DFT results

WC predicts that tetragonal KZn4Bi3 (P4/mmm, #123) has a density of states within about 0.2 eV of the Fermi level of 0.162 states/eV per atom.
PBEsol+D3(BJ) gives tetragonal ordered MgIn0.75Ga0.25 (P4/mmm, #123) a density of states within about 0.2 eV of the Fermi level of 0.345 states/eV per atom.
HSE06 hybrid DFT gives monoclinic Ag3Bi2 (C2/m, #12) a density of states within about 0.2 eV of the Fermi level of 0.329 states/eV per atom.
vdW-DF3-opt1 gives cubic Ca6Sc2O (Fm-3m, #225) a density of states within about 0.2 eV of the Fermi level of 1.890 states/eV per atom.
DFT (PBEsol) predicts that tetragonal NbAu3Zn2 (P4/mmm, #123) has a density of states within about 0.2 eV of the Fermi level of 0.411 states/eV per atom.
DFT (PBEsol) gives tetragonal ordered BaAu3Si0.5Ge0.5 (P4mm, #99) (at 6 gigapascals) (remark: doubtful: the k-mesh, or the interpolation on it, may be too coarse) a density of states within about 0.2 eV of the Fermi level of 0.401 states/eV per atom.
HSE06 hybrid DFT predicts that rhombohedral Zr2Mn3In (R-3m, #166) (at 5 gigapascals) has a density of states within about 0.2 eV of the Fermi level of 0.462 states/eV per atom.
DFT-LDA gives tetragonal Ti5Mo4Al (P4/mmm, #123) a density of states within about 0.2 eV of the Fermi level of 1.361 states/eV per atom.
GAM predicts that hexagonal Ni7Pb (P-6m2, #187) has a density of states within about 0.2 eV of the Fermi level of 1.679 states/eV per atom, a spin polarisation near the Fermi level of -76.43 % and a largest spin moment on one atom of 0.799 μB.
MN12-SX gives tetragonal MoRh (P4/mmm, #123) (-0.8% (001) biaxial strain) a density of states within about 0.2 eV of the Fermi level of 0.362 states/eV per atom and a mean Fermi velocity of 10.06 10⁵ m/s.
TASK predicts that orthorhombic Co4Al3Ge (Pmmm, #47) (uniaxial [001] strain of -2%) has a density of states within about 0.2 eV of the Fermi level of 0.386 states/eV per atom, a spin polarisation near the Fermi level of 59.91 % and a largest spin moment on one atom of 0.505 μB.
r2SCAN meta-GGA predicts that Hf2WCo3AlGe2 (Pm) has a density of states within about 0.2 eV of the Fermi level of 0.530 states/eV per atom.
DFT (PBEsol) gives cubic CsRbLaRuO6 (F-43m, #216) a density of states within about 0.2 eV of the Fermi level of 0.531 states/eV per atom.
HSE06 hybrid DFT gives monoclinic FeCo3Pt (P21/m, #11) a density of states within about 0.2 eV of the Fermi level of 0.298 states/eV per atom, a spin polarisation near the Fermi level of -39.83 % and a largest spin moment on one atom of 3.386 μB.
EV93 gives rhombohedral ordered In0.8Ga0.2Sb (R-3m, #166) a density of states within about 0.2 eV of the Fermi level of 0.599 states/eV per atom.
HSE06 hybrid DFT gives tetragonal rubidium tetrafluoroaurate(III) (P4/mmm, #123) a density of states within about 0.2 eV of the Fermi level of 0.091 states/eV per atom.
WC predicts that orthorhombic Ti2NbN3 (Immm, #71) has a density of states within about 0.2 eV of the Fermi level of 0.433 states/eV per atom.
DFT-LDA predicts that trigonal Mo3Pt2NiSi3 (P3m1, #156) has a density of states within about 0.2 eV of the Fermi level of 0.607 states/eV per atom.
r2SCAN+rVV10 predicts that rhombohedral Sc4PtAu2Ga (R-3m, #166) has a density of states within about 0.2 eV of the Fermi level of 0.596 states/eV per atom.
rMS-RPBEl gives tetragonal AuAg8 (I4/mmm, #139) a density of states within about 0.2 eV of the Fermi level of 0.271 states/eV per atom.
rev-vdW-DF2 gives trigonal Zr3S3Se2Te (P3m1, #156) (-1.6% (0001) biaxial strain) a density of states within about 0.2 eV of the Fermi level of 0.231 states/eV per atom, an energy relative to the unstrained cell of 5.642 meV/atom and a mean in-plane stress, positive in tension of -2.226 GPa.
HISS predicts that MgZrAu (P4/nmm) has a density of states within about 0.2 eV of the Fermi level of 0.234 states/eV per atom.
r2SCAN meta-GGA gives tetragonal BaPdSiGe2 (I4mm, #107) a density of states within about 0.2 eV of the Fermi level of 0.378 states/eV per atom.
r2SCAN meta-GGA predicts that A15 V3Ir (+2.4% equibiaxial strain in (110), other strain components zero) (remark: doubtful) has a density of states within about 0.2 eV of the Fermi level of 0.612 states/eV per atom.
PBEsol+U predicts that cubic YPt4Ag (F-43m, #216) has a density of states within about 0.2 eV of the Fermi level of 0.683 states/eV per atom.
DFT (PBEsol) gives orthorhombic Sc4P3S (Cmmm, #65) a density of states within about 0.2 eV of the Fermi level of 0.212 states/eV per atom.
HSE06 hybrid DFT predicts that tetragonal Ti2Nb3Ru5 (P4/mmm, #123) (at 5 gigapascals) has a density of states within about 0.2 eV of the Fermi level of 0.670 states/eV per atom.
HSE06 hybrid DFT predicts that tetragonal ZnY2Pd3 (P4/mmm, #123) (same cell size and shape as MgY2Pd3) (remark: doubtful: the k-mesh, or the interpolation on it, may be too coarse) has a density of states within about 0.2 eV of the Fermi level of 0.490 states/eV per atom.
r2SCAN meta-GGA predicts that Zr4BN3 (Pm-3m) has a density of states within about 0.2 eV of the Fermi level of 0.300 states/eV per atom.
MVS predicts that cubic Tm3PbGe (Pm-3m, #221) has a density of states within about 0.2 eV of the Fermi level of 3.047 states/eV per atom, a spin polarisation near the Fermi level of -94.94 % and a largest spin moment on one atom of 2.272 μB.
DFT (PBEsol) gives trigonal HfTaZr (P3m1, #156) a density of states within about 0.2 eV of the Fermi level of 1.317 states/eV per atom and a mean Fermi velocity of 2.786 10⁵ m/s.
HSEsol predicts that tetragonal UGeS (P4/nmm, #129) has a density of states within about 0.2 eV of the Fermi level of 0.276 states/eV per atom, a spin polarisation near the Fermi level of 12.90 % and a largest spin moment on one atom of 1.906 μB. Experiment gives it an ordered moment of 1.26 μB (for U, 4 K, neutron powder diffraction).